Calculated properties

| compound | symmetry | system | observed | method | remark | result |
|---|---|---|---|---|---|---|
| FeNbO4 | I41md | transition: Néel | FeNbO4 (monoclinic, P2/c): Néel temperature = 36.81 K (magnetisation) | r²SCAN fit to orders, Monte Carlo | - | Néel temperature TN from a fit to the energies of magnetic orderings 249 K |
| SmNi3Sn2 | P-62m | - | - | DFT-PBE | 4f levels left out | theoretical energy band gap 0.00 eV |
| KNaSe | P63/mmc | - | - | DFT-HSE06 | - | theoretical minimum direct energy gap 2.76 eV |
| layered LiCrO2 | R-3m | element: Cr | - | PBEsol+U+V | - | mean Hubbard parameter U from linear-response calculations 6.19 eV; average metal–ligand intersite Hubbard V from linear response 0.93 eV; d-state share of the valence band edge calculated with PBEsol+U+V 23 % |
| Rb2LaNb2O7Cl | P4/mmm | - | volume = 17.33 Å³/atom (diffraction) | DFT-r2SCAN | - | V/N 17.5 Å³/atom |
| CsBa2Th2NbO9 | P-3m1 | - | - | DFT-HSE06 | - | theoretical energy band gap 4.48 eV |
| KBiTi2O6 | Pmma | - | - | DFT-PBEsol | - | V/N 12.7 Å³/atom |
| KMn4NCl6 | Pma2 | transition: Néel | - | r²SCAN+U fit to orders, Monte Carlo | - | Néel temperature TN from a fit to the energies of magnetic orderings 93 K |
| MgV3O6 | P1 | transition: Curie | - | r²SCAN+U fit to orders | - | spin-wave stiffness D from energy mapping 99 meV Å² |
| AlTi4N3 | P63/mmc | - | bulk modulus = 216 GPa (MAX phase) | DFT-PBE | - | bulk elastic modulus 198 GPa |
| Mn3CdN | Pm-3m | - | - | DFT-r2SCAN | - | crystal density 7.28 g cm⁻³; formation energy with respect to competing phases 5 meV/atom; crystal binding energy relative to isolated atoms 3.41 eV atom⁻¹; DOS at EF 0.36 per eV per atom |
| ordered CoSe0.5S1.5 | Pm | - | - | DFT-r2SCAN | - | max. atomic moment 1.13 Bohr magnetons; magnetization 0.26 T; abs(P(EF)) 100 %; E(lowest non-FM order) − E(FM) 38 meV per magnetic atom |
| YbCdGe | P-62m | - | - | DFT-r2SCAN | - | bulk elastic modulus 63 GPa |
| B2O3 | Fdd2 | gap: HSE06, wavelength: 589, thickness: 500 | - | an independent-particle absorption spectrum (r²SCAN, shifted to HSE06's gap) | - | Abbe number 71.6 |
| LaPd2O4 | I41/a | - | - | DFT-PBE | - | V/N 13.3 Å³/atom |
| BaMnFeAs2 | Cccm | - | - | DFT-r2SCAN | - | max. atomic moment 3.89 Bohr magnetons; magnetization 0.10 T; abs(P(EF)) 89 %; E(lowest non-FM order) − E(FM) -301.4 meV per magnetic atom |